Simulation summary

tetragonal SnAuPd (I4/mmm); PBE; volume: 19.5 Å^3/atom
rock-salt lanthanum monosulfide, (001)-plane biaxial strain: -1.6%; r²SCAN; volume: 24.8 Å^3/atom [lab value: unstrained LaS (Fm-3m): volume = 25.08 Å³/atom (diffraction)]
LaIr2Si2 (I4/mmm); PBEsol; volume: 17.3 Å^3/atom [lab value: volume = 17.18 Å³/atom (diffraction)]
fluorite-type LuH2 (Fm-3m), +2.25% biaxial strain in the (001) plane; PBEsol; volume: 10.4 Å^3/atom [lab value: unstrained LuH2 (Fm-3m): volume = 10.62 Å³/atom (diffraction)]
CdI2-type palladium ditelluride; PBE; volume: 25.3 Å^3/atom [lab value: volume = 23.90 Å³/atom (113 K, diffraction)]
tetragonal KRbCl<sub>2</sub> (P4/mmm); PBEsol; volume: 32.9 Å^3/atom
γ-TiAl (P4/mmm); PBE; volume: 16.2 Å^3/atom
CsCl-type rhodium aluminide; r²SCAN; volume: 13.2 Å^3/atom
wurtzite BP (P63mc), at 16 GPa; PBEsol; volume: 10.6 Å^3/atom [lab value: BP (F-43m) at ambient pressure: volume = 11.68 Å³/atom (diffraction)]
hexagonal close-packed rhenium, (0001)-plane biaxial strain: -1.2%; PET-OMAD-S (machine-learned potential); volume: 14.4 Å^3/atom [lab value: unstrained Re (P63/mmc): volume = 14.71 Å³/atom (diffraction)]
PtCu3 (Pmmm); r²SCAN; volume: 12.5 Å^3/atom
cubic BeWO<sub>4</sub> (beryllium tungstate) (F-43m); LDA; volume: 19.3 Å^3/atom
trogtalite (cobalt diselenide); PBEsol; volume: 15.7 Å^3/atom [lab value: volume = 16.76 Å³/atom (diffraction)]
B2 MgAg (Pm-3m), +0.8% biaxial strain in the (110) plane; r²SCAN; volume: 18.2 Å^3/atom [lab value: unstrained MgAg (Pm-3m): volume = 18.16 Å³/atom (diffraction)]
NaLi7Se4 (P-43m); r²SCAN; volume: 19.0 Å^3/atom
alpha-quartz silica, under uniaxial strain of +2.4% in the [0001] direction; BKS (force field); volume: 12.9 Å^3/atom [lab value: unstrained SiO2 (P3221): volume = 12.56 Å³/atom (298 K, diffraction)]